Calculations on a neutral Ta vacancy in TaWC2 (Pmm2) (32-atom cell, from the pure elements) with SevenNet-l3i5 (machine-learned potential) yield a formation energy of 3.95 eV.
With DFT (PBEsol), we obtain for the (10-10) surface of NiAs-type SnCu (P63/mmc) (14.3 Å film) a mean distance to the nearest neighbour of 2.561 Å, a distance between the film's outermost nuclei of 12.68 Å and a shortest distance between two atoms of 2.462 Å.
Calculations on the (001) surface of IrPtSi2 (P21/m) (6.1 Å film) with optB86b-vdW (remark: doubtful: it includes the strain energy of another functional's geometry) yield a surface energy of 2.08 J/m².
With MACE-MPA-0+D3(BJ) (machine-learned potential), we obtain for the point defect V_{Hg}^{0} (site 2 of 3) in CdHgS2 (#156) (36-atom host supercell, chemical potentials taken from the elemental phases) a formation energy of 2.05 eV.
When ZnF2 (P42/mnm) is measured, the formation enthalpy is -2.64 eV/atom (298 K). Calculations on rutile ZnF2 (#136) with DFT (r2SCAN) yield a formation energy of -2.60 eV per atom.
With DFT (LDA), we obtain for a sheet of MoSSe (Cm) (2 layers) (remark: doubtful) an ionization potential of 5.04 eV.
With DFT (r2SCAN), we obtain for the (0001) surface of hexagonal GeO2 (t_film = 13.4 Å) an electron affinity of 4.97 eV.
In the lab, bulk Si (Cmcm) shows a smallest direct gap of 1.39 eV (powder, optical absorption edge). Calculations on the (001) surface of open-framework Si (Si24) (19.0 Å layer with hydrogen surface passivation) with DFT (r2SCAN) yield a theoretical smallest direct gap of 0.781 eV.